DFT results

Be3Ir5Si2 (R-3m, No. 166) by r²SCAN → shear modulus 148 GPa, Young's modulus 379 GPa
Sr3SiO5 (Pa-3, No. 205) by PBEsol → net magnetic moment 0.00 μB/atom
NiLaGe (P4/nmm, No. 129) by r²SCAN → net magnetic moment 0.00 μB/atom
Sb2O3 (Pnma) by HSE06+D3 → net magnetic moment 0.00 μB/atom
Ge by HSE06 → computed band gap 0.77 eV
kesterite-type ZnCu2SiSe4 by r²SCAN → bulk modulus 71 GPa
GaFeO3 (P21/m, No. 11) by r²SCAN+U → largest atomic moment 3.92 μB, magnetisation 0.00 T, lead of parallel spins over the best other order -185 meV per magnetic atom; vs measured: GaFeO3 (Pc2_1n, Pna21): ordered moment = 4.5 μB (for Fe, Fe2 site); GaFeO3 (orthorhombic Pc2_1n, Pna21): saturation moment per atom = 0.09 μB (ceramic, 5 K, vibrating sample magnetometry)
GaMo2B2 (Pmmn, No. 59) by r²SCAN → density 8.49 g/cm³, energy above competing phases 34 meV/atom, cohesive energy 5.67 eV/atom, states at Fermi level 0.22 per eV per atom
Be6Zn6CuTlS14 (R3, No. 146) by r²SCANh → computed band gap with spin-orbit coupling 1.79 eV, density 3.92 g/cm³, energy above competing phases 64 meV/atom
Pt3W (I4/mmm, No. 139) by the RPA on formation and cohesion (on r²SCAN's orbitals) → formation energy by the RPA -0.28 eV per atom, cohesive energy by the RPA 6.57 eV per atom
rosiaite-type CaSb2O6, (0001) surface by r²SCAN (remark: may be polar) → surface energy 2.23 J/m2
Pt2Ti9C8 (R-3m, No. 166), (0001) surface, slab: large by r²SCAN → adsorption energy of O by r2SCAN 0.76 eV
Al6MgSiAs8 (Pmn21, No. 31), (0 1 0) surface by r²SCAN → surface energy 0.66 J/m2
Bi4YCs5Te10 (C2/m, No. 12) by r²SCAN+rVV10 → density 5.92 g/cm³, energy above competing phases 2 meV/atom, cohesive energy 3.10 eV/atom
InY3S (Pnma, No. 62), (2 0 3) surface by r²SCAN+rVV10 → surface energy 1.25 J/m2
Ge5TeSe4 (C2/m) by r²SCAN → volume 23.1 Å³/atom